BaSrTiSnO6 (I-4), Sb substituting for Ti, 1 in 4
functional: DFT-PBEsol
remark: doubtful
substitution energy: 6.35 eV

indium antimonide-I
functional: DFT-PBEsol
V/N: 34.7 A^3/atom
experiment: volume = 33.85 Å³/atom (diffraction)

trigonal BAlN2(11-20) slab (#156), film thickness 5.7 Å
functional: MS2
VBM depth below vacuum: 5.13 eV

orthorhombic Ta2CN(1 0 0) slab (#44), film thickness 6.0 Å
functional: DFT-PBEsol
specific surface energy: 3.17 J/m2

WZ indium phosphide(10-10) slab, film thickness 3.6 Å
functional: DFT (r2SCAN)
electron affinity: 3.40 eV
experiment: InP (F-43m): electron affinity = 4.4 eV (300 K)

trigonal InGa2Al3N6 (#156), Pb substitutional on Al (PbAl) (site 1 of 3), 1 out of 9
functional: DFT-PBE
remark: doubtful: it includes the strain energy of another functional's geometry
substitution energy: 5.35 eV

wurtzite indium nitride(10-10) slab, film thickness 12.2 Å
functional: DFT (LDA)
mean nearest-neighbour distance: 2.086 angstrom
film thickness t from the outermost nuclear positions: 10.08 angstrom
shortest nearest-neighbor distance: 2.016 angstrom

monoclinic HfPtS2Te2 (#6), 2D sheet, N = 2 layers
functional: PBE+D3(BJ)
density of states within about 0.2 eV of the Fermi energy: 0.247 states/eV per atom

hexagonal Ge3C (#187)
functional: DFT-PBE
density of states within about 0.4 eV of the Fermi energy: 0.167 states/eV per atom

hexagonal Pt2B(10-10) slab (#194), film thickness 7.6 Å
functional: DFT-PBE
mean nearest-neighbour distance: 2.140 angstrom
film thickness t from the outermost nuclear positions: 6.897 angstrom
shortest nearest-neighbor distance: 2.090 angstrom

ThCr2Si2-type BaPd2As2(1 0 0) slab (#139), film thickness 9.0 Å
functional: DFT-PBE
work function φ: 3.72 eV

monoclinic PdPt2Ni3Ge2Si (#6)
functional: DFT-PBE
V/N: 13.9 A^3/atom

orthorhombic Nb2VCN2 (#38)
functional: MACE-MPA-0 (machine-learned potential)
V/N: 10.4 A^3/atom

trigonal ordered Sn0.25Ge0.75 (#156), neutral Ge vacancy defect (VGe) (site 2 of 9), 36-atom host supercell, Sn-rich regime
functional: DFT-PBEsol
formation enthalpy: 2.01 eV

orthorhombic Pb2LaNbS6 (#25)
functional: DFT-PBE
remark: doubtful: it includes the strain energy of another functional's geometry
formation energy per atom: -0.87 eV/atom

tetragonal ordered AlAs0.5Sb0.5(1 0 0) slab (#115), film thickness 14.8 Å
functional: revTPSS
VBM depth below vacuum: 4.95 eV

CuPt-ordered GaP0.5As0.5(11-20) slab, film thickness 5.9 Å
functional: SCAN
remark: doubtful: it includes the strain energy of another functional's geometry
specific surface energy: 0.85 J/m2

cubic VIr3(1 1 1) slab (#221), film thickness 8.8 Å
functional: DFT-PBE
work function φ: 5.15 eV

monoclinic Ga2AlBN4 (#6), neutral B vacancy defect (VB), simulation box of 32 atoms
functional: DFT-PBEsol
remark: doubtful
net spin magnetic moment per cell: 3 μB

monoclinic Mg3CdZn2S6 (#5)
functional: DFT (r2SCAN)
remark: doubtful: it includes the strain energy of another functional's geometry
E_mix (ref. Cd2ZnS3 and Mg2ZnS3, both I-4m2): -0.340 meV per atom

trigonal ordered In0.25Ga0.75S (#156), neutral S vacancy defect (VS) (site 4 of 4), 32-atom simulation cell, with respect to the elemental phases
functional: r2SCAN+D4
formation enthalpy: 2.15 eV

chalcopyrite cadmium silicon arsenide(1 1 0) slab (#122), film thickness 6.3 Å
functional: HSE06@PBE
theoretical energy band gap: 1.00 eV
experiment: bulk CdSiAs2 (I-42d): band gap = 1.6 eV

monoclinic sodium antimonite (#15)
functional: PBEsol+D3
harmonic mean of the directional hole effective masses: 0.960 m_e

TiWGe2Si2 (C2), (100) surface, 6.2 Å film
functional: DFT (LDA)
work function φ: 4.63 eV

PbSb2Te4, sheet
functional: DFT-PBEsol
VBM depth below vacuum: 5.10 eV

rhombohedral ordered In0.5Ga0.5As0.5Sb0.5(11-20) slab (#160), film thickness 8.5 Å
functional: PET-OMat-S (machine-learned potential)
specific surface energy: 0.29 J/m2

Li4AgCuBi2 (R3m)
functional: DFT (r2SCAN)
remark: doubtful
density of states within about 0.4 eV of the Fermi energy: 0.056 states/eV per atom

WSSe (P-3m1), sheet, 4 layers
functional: PBE+D3(BJ)
electron affinity: 3.59 eV

rhombohedral Ba3Al3SiGe2(10-10) slab (#155), film thickness 8.7 Å
functional: DFT-PBE
theoretical energy band gap: 0.00 eV

monoclinic LaScSi2O7 (#5)
functional: AM05
remark: doubtful: it includes the strain energy of another functional's geometry
formation energy per atom: -3.16 eV/atom

C14 ScMn2(10-10) slab (#194), film thickness 4.2 Å
functional: DFT-PBEsol
remark: doubtful
density of states within about 0.2 eV of the Fermi energy: 1.244 states/eV per atom

tetragonal ordered FeS0.5Se0.5 (#99), 2D sheet, 1 monolayer
functional: SevenNet-l3i5 (machine-learned potential)
remark: doubtful: it includes the strain energy of another functional's geometry
formation energy per atom: -0.37 eV/atom